Calculated properties

Hf2TaS4Se2 (P3m1, #156), Fe_Ta, on 1 of 4 sublattice sites; r2SCAN+rVV10 (remark: doubtful); substitution energy: 2.16 eV
Hf2PtSe4S2 (Cm, #8); rev-vdW-DF2; formation energy: -1.09 eV/atom
BiSb5SeTe8 (Cm, #8), 2D sheet, layer count 1; rVV10; cleavage energy: 0.41 J/m2
V3Mo2 (R-3m, #166), (11-20)-oriented surface, 8.5 Å thick film; GGA-PBEsol; surface energy: 2.95 J/m2
KAs2 (C2/m, #12), (010)-oriented surface, 10.9 Å thick film; HSE06; theoretical band gap: 0.65 eV
Au3SnP7 (P2_1/m, #11), Sb_P (site 3 of 4), on 1 of 28 sublattice sites; HSE06; theoretical widest gap near the Fermi level: 0.425 eV; theoretical gap between filled and empty levels: 0.425 eV
YPdZn4 (F-43m, #216), Hf_Y, on 1 of 4 sublattice sites; GGA-PBEsol (remark: doubtful: the cells may differ in a second way, such as a distortion that only some of them made, so their differences needn't come from the stated change); substitution energy: 1.00 eV
MgCd6Te7 (Imm2, #44), neutral Li_i, supercell of 28 atoms; r²SCAN; largest shift of a host atom: 0.127 Å
BaIrSbO6 (P312, #149), neutral Sb_i, 27-atom cell, μ_i = μ_i(pure element); BLYP (remark: doubtful: it includes the strain energy of another functional's geometry); formation energy: 0.74 eV
RhInBi (F-43m, #216), Cu_Rh, on 1 of 8 sublattice sites; r²SCAN; lattice constant a: 6.498 Å; mean distance from the doped site to its 8 nearest neighbours: 2.847 Å; change in volume per atom: 0.322 %
β-BeO, As_Be, on 1 of 16 sublattice sites; GGA-PBEsol; net spin moment of the cell: 0.999 μB; largest spin moment on one atom: 0.385 μB
Sn2Se3 (Pnma, #62), (001)-oriented surface, 21.4 Å thick film; HSE06; ionization potential: 5.48 eV
Sc3Zn2Ga (P-3m1, #164), neutral N_i, 36-atom cell, μ_i = μ_i(pure element); PET-OMAD-S (machine-learned potential); formation energy: -1.98 eV
Y3InO6 (R-3, #148); HSE06; theoretical widest gap near the Fermi level: 5.228 eV; theoretical gap between filled and empty levels: 5.228 eV [measured: Y1.5In0.5O3 (alloy, Ia-3): band gap 4.7 eV (film, UV-vis transmission)]
Zr2MnCu (P4/mmm); r²SCAN; density of states within about 0.2 eV of the Fermi level: 0.835 states/eV per atom; mean Fermi velocity: 3.778 10⁵ m/s
CaCuP2, (100) slab, thickness ≈ 10 Å, indices referred to the ordered cell, La substituted for the outermost Ca; HSEsol; density of states within about 0.2 eV of the Fermi level: 0.262 states/eV per atom; spin polarisation near the Fermi level: 21.47 %; largest spin moment on one atom: 0.053 μB
Mg3Y3Cu2Ga (P-62m, #189), Li_Mg, on 1 of 9 sublattice sites; r²SCAN; lattice constant a: 7.593 Å; lattice constant c: 3.907 Å; mean distance from the doped site to its 12 nearest neighbours: 3.127 Å; change in volume per atom: -0.753 %
SrLaCu2Sb2 (P-3m1, #164), (11-20)-oriented surface, 6.6 Å thick film; r2SCAN+SOC (remark: doubtful: it includes the strain energy of another functional's geometry); surface energy: 0.98 J/m2
SrSn2Te3 (Immm); GGA-PBEsol; transverse speed of sound in a polycrystal: 1.938 km/s; elastic Debye temperature: 200.2 K
V3W3Cr2, (010) slab, ~8 Å slab cut parallel to {110} of the tetragonal parent structure, with Nb occupying the outermost V sites; GGA-PBEsol; work function: 4.77 eV
Mg4Au2Zn (R-3m, #166), neutral Va_Mg (13-fold site), supercell of 28 atoms; optB86b-vdW; density of states within about 0.4 eV of the Fermi level: 0.343 states/eV per atom
KRhTe2 (R3m, #160), (11-20)-oriented surface, 10.2 Å thick film; GGA-PBEsol; work function: 3.58 eV
Ti2Ag3 (P4/nmm), (100) surface, 5.0 Å film; GGA-PBEsol; theoretical band gap: 0.00 eV
ZnTiO3 (P-1, #2), (001)-oriented surface, 10.0 Å thick film; r2SCAN+D3(BJ); theoretical smallest direct gap: 3.554 eV [measured: bulk ZnTiO3 (R-3): band gap 3.1 eV]
V2AuS4 (Imm2, #44), (110)-oriented surface, 6.1 Å thick film; r2SCAN+SOC; work function: 5.00 eV
VNi2Al (P4/mmm, #123), neutral Va_V, 32-atom cell, μ_i = μ_i(pure element); GGA-PBEsol; formation energy: 2.35 eV
Mo3VSe7Te (Cm, #8); HSEsol; theoretical band gap: 0.00 eV
YbIr2 (Fd-3m), neutral Ir-on-Yb antisite, 24-atom cell, Ir-rich; MACE-MPA-0 (machine-learned potential); formation energy: 2.04 eV
tetragonal SrHfO3, Mo_Sr, on 1 of 8 sublattice sites; r²SCAN; net spin moment of the cell: 4 μB; largest spin moment on one atom: 2.796 μB
Co2Pt2Cu (Imm2, #44); HISS; theoretical band gap: 0.00 eV
YRh2Bi2 (Pmmn, #59); r²SCAN; volume: 22.4 Å³/atom
In5GaSb6 (C2, #5), (100)-oriented surface, 6.8 Å thick film; HISS+SOC; theoretical band gap: 0.82 eV